NaVSi2O6 (C2/c) | revPBE+D3 | elastic constant C33 255 GPa | elastic constant C44 59.4 GPa | elastic constant C66 94.3 GPa
ThSi (Pnma) | OFR2 | formation energy -0.68 eV/atom [observed: formation enthalpy = -126 kJ/mol, or -0.653 eV/atom (298 K)]
CeB6 (Pm-3m) | revPBE+D3 | isotropic shear modulus 124 GPa | isotropic Young's modulus 301 GPa | isotropic Poisson's ratio 0.213 | elastic constant C11 504 GPa | elastic constant C12 10.4 GPa | elastic constant C13 10.4 GPa [observed: C11 = 472 GPa (experiment of Nakamura et al. 1994), C12 = 16 GPa (experiment of Lüthi et al. 1984)]
KEuPSe4 (P21/m) | r²SCAN | cohesive energy 3.53 eV per atom
NaI (sodium iodide) (Fm-3m) | r²SCAN | highest phonon at Γ with LO-TO splitting 172 cm⁻¹ | LO phonon at Γ 172 cm⁻¹ [observed: zone-centre LO phonon = 181 cm⁻¹ (infrared reflectivity oscillator fit)]
CsCl-type CsI (Pm-3m) | GGA-PBEsol | formation energy -1.54 eV/atom [observed: formation enthalpy = -337 kJ/mol (298 K)]
Fe2P-type Pt2Ge (P-62m) | r²SCAN-L | volume 15.9 Å³/atom
L12-ordered Pt3Co | GGA-PBEsol | volume 14.1 Å³/atom [observed: volume = 14.06 Å³/atom (diffraction)]
cubic barium stannate | GGA-PBEsol | isotropic shear modulus 96.7 GPa | isotropic Young's modulus 239 GPa | isotropic Poisson's ratio 0.236 | elastic constant C11 284 GPa | elastic constant C12 84.7 GPa | elastic constant C13 84.7 GPa [observed: shear modulus = 99.9 GPa (ceramic, 298 K, 95% dense), Young's modulus = 244 GPa (ceramic, 298 K, 95% dense), Poisson's ratio = 0.22 (cubic, ceramic)]
CaCu5-type lanthanum pentanickel (P6/mmm) | LAK | spin moment of Ni 0.70 μB
scheelite-type SrMoO4 (I41/a) | r²SCAN (remark: the highest of several in any direction) | LO phonon at Γ 917 cm⁻¹
K2ReH9 (potassium nonahydridorhenate) (P-62m), at the r2SCAN geometry | G0W0@r²SCAN | calculated band gap 7.94 eV
WCaSr2O6 (P21/c) | revTPSS | lattice constant a 5.765 Å | lattice constant b 5.891 Å | lattice constant c 10.046 Å | cell angle β 125.24 degrees [observed: a = 5.77, b = 5.854 Å (powder X-ray diffraction, on the paper's own axes)]
Bi2MnTe4 (manganese bismuth telluride) (R-3m) | r²SCAN+rVV10 | lattice constant a 4.311 Å | lattice constant c 41.716 Å [observed: a = 4.328, c = 40.912 Å (single crystal, single-crystal X-ray diffraction)]
Fe3Al2Si4 (Cmcm) | rVV10 | calculated band gap 0.00 eV
GaPd2 (Pnma) | MACE-MPA-0 (a learned potential that was trained on PBE), at its own relaxed structure and not DFT's | formation energy -0.64 eV/atom [observed: formation enthalpy = -193.2 kJ/mol (powder, direct synthesis calorimetry)]